{"formula": "Al1 In1 P1 Sb1", "sg": "R3m, no. 160", "xc": "PBE0", "calculated band gap [eV]": 1.4}
{"formula": "(0 1 0)-oriented Ge2 Nb1 Ti1 surface", "sg": "Cmmm, no. 65", "case": "film 9.5 angstroms in thickness", "xc": "GGA-PBEsol", "calculated band gap [eV]": 0.0}
{"formula": "S3 Te1 Zn4", "sg": "P-43m, no. 215", "xc": "GGA-PBEsol", "calculated band gap [eV]": 1.3}
{"formula": "(0 1 0)-oriented P4 Sr3 surface", "sg": "Fdd2, no. 43", "case": "film 4.3 angstroms in thickness", "xc": "GGA-PBEsol", "calculated band gap [eV]": 1.4}
{"formula": "Br1 I1 Mg1", "sg": "P3m1, no. 156", "xc": "LDA", "calculated band gap [eV]": 3.0}
{"formula": "Au2 Y3", "case": "thin (100)-oriented layer, approximately 8 Å thick, with Pt on the outermost Au sites", "xc": "GGA-PBEsol", "calculated band gap [eV]": 0.0}
{"formula": "W2NbReS8", "case": "sheet", "xc": "HSEsol", "calculated band gap [eV]": 2.3}
{"formula": "SiS2", "sg": "P42/nmc", "case": "sheet, 1 layer", "xc": "HSE06@PBE", "calculated band gap [eV]": 2.8}
{"formula": "Cd1 Cu2 Sn1 Te4", "sg": "Fmm2, no. 42", "xc": "PBE+D3", "calculated band gap [eV]": 0.0}
{"formula": "1T-tin diselenide", "case": "nanosheet, 4-layer stack", "xc": "LDA", "calculated band gap [eV]": 0.4, "experiment": "SnSe2 (P-3m1): band gap = 1.03 eV (n-type)"}
{"formula": "(0 1 0)-oriented Ge3 S1 Se1 Te1 surface", "sg": "Cm, no. 8", "case": "film 10.0 angstroms in thickness", "xc": "HSE06@PBE", "calculated band gap [eV]": 1.1}
{"formula": "(11-20)-oriented Ga1 Hg2 Pb2 Pt1 surface", "sg": "R-3m, no. 166", "case": "film 7.1 angstroms in thickness", "xc": "r²SCAN", "calculated band gap [eV]": 0.0}
{"formula": "Bi3 S2 Sb1 Se3 Te1", "sg": "Cm, no. 8", "case": "nanosheet, 1 monolayer", "xc": "r2SCAN+D4", "calculated band gap [eV]": 1.1}
{"formula": "AlSb (aluminum antimonide)", "xc": "GGA-PBE", "calculated band gap [eV]": 1.2, "experiment": "band gap = 1.6 eV (300 K)"}
{"formula": "Mg3Pr", "sg": "Fm-3m", "xc": "GGA-PBEsol", "remark": "not the ground state", "calculated band gap [eV]": 0.0}
{"formula": "CsCl-type RbI", "sg": "Pm-3m", "case": "(110) surface, 12.3 Å film", "xc": "HSE", "calculated band gap [eV]": 4.2, "experiment": "bulk RbI (Fm-3m): optical gap = 5.7 eV (lowest absorption peak)"}
{"formula": "SiGe", "sg": "Pmma", "case": "(001) surface, 16.6 Å film, hydrogen-capped", "xc": "HSEsol", "calculated band gap [eV]": 1.4, "experiment": "Si0.5Ge0.5 (alloy, amorphous): optical gap = 1.43 eV (film, hydrogenated a-Si,Ge:H, about 50 at.% Ge, magnetron sputtered, Tauc plot)"}
{"formula": "Al1 In3 N4", "sg": "Pmmm, no. 47", "xc": "r²SCAN", "calculated band gap [eV]": 0.7}
{"formula": "GaP (gallium phosphide)", "case": "(1 1 0) surface plane, film 5.8 angstroms in thickness", "xc": "GGA-PBEsol", "calculated band gap [eV]": 0.3, "experiment": "bulk GaP (F-43m): band gap = 2.26 eV (300 K)"}
{"formula": "Cd1 Cl2 Hg1 S4 Sb2", "sg": "Pmn2_1, no. 31", "xc": "PBE0@PBE", "calculated band gap [eV]": 3.0}
{"formula": "Al1 As4 Ga3", "sg": "Cm, no. 8", "xc": "PBEsol+D3(BJ)", "calculated band gap [eV]": 0.7, "experiment": "Ga0.75Al0.25As (alloy, F-43m): band gap = 1.81 eV (film, 300 K, direct, reflectivity)"}
{"formula": "(0 1 0)-oriented As2 Ga3 Sb1 surface", "sg": "Cc, no. 9", "case": "film 10.7 angstroms in thickness", "xc": "HSE06@PBE", "calculated band gap [eV]": 1.4}
{"formula": "(11-20)-oriented Al4 Bi2 P1 Sb1 surface", "sg": "P3m1, no. 156", "case": "film 8.7 angstroms in thickness", "xc": "GGA-PBE", "calculated band gap [eV]": 1.0}
{"formula": "Nb2O5", "sg": "Pbam", "xc": "HSE06@PBE", "calculated band gap [eV]": 4.4, "experiment": "Nb2O5 (phase not stated): band gap = 3.4 eV (n-type)"}
{"formula": "AlPS4 (aluminum thiophosphate)", "sg": "I-4, no. 82", "xc": "HSEsol", "calculated band gap [eV]": 3.2}
{"formula": "(11-20)-oriented Ag1 Al1 surface", "sg": "P-6m2, no. 187", "case": "film 7.3 angstroms in thickness", "xc": "GGA-PBE", "calculated band gap [eV]": 0.0}
{"formula": "HfSiO4 (hafnium silicate)", "sg": "Cmmm, no. 65", "xc": "GGA-PBEsol", "calculated band gap [eV]": 1.8, "experiment": "HfSiO4 (amorphous): band gap = 6.0 eV"}
{"formula": "(11-20)-oriented wurtzite cadmium selenide surface", "case": "film 8.6 angstroms in thickness", "xc": "HSE06@PBE", "calculated band gap [eV]": 2.3, "experiment": "bulk CdSe (hexagonal, P63mc): band gap = 1.74 eV"}
{"formula": "(11-20)-oriented Mg1 O2 Zn1 surface", "sg": "R3m, no. 160", "case": "film 8.1 angstroms in thickness", "xc": "HSE03", "calculated band gap [eV]": 3.2, "experiment": "Mg1 O2 Zn1 (alloy, P63mc): band gap = 4.5 eV (film)"}
{"formula": "Ge3 Sn1", "sg": "P3m1, no. 156", "xc": "PBEsol+D3(BJ)", "calculated band gap [eV]": 0.0}
{"formula": "CaV2O6 (calcium metavanadate)", "sg": "C2/m, no. 12", "case": "(0 1 0) surface plane, film 7.3 angstroms in thickness", "xc": "GGA-PBE", "calculated band gap [eV]": 2.9}
{"formula": "(1 0 0)-oriented Al1 As3 In2 surface", "sg": "I-4m2, no. 119", "case": "film 8.4 angstroms in thickness", "xc": "HSE06@PBE", "calculated band gap [eV]": 1.7}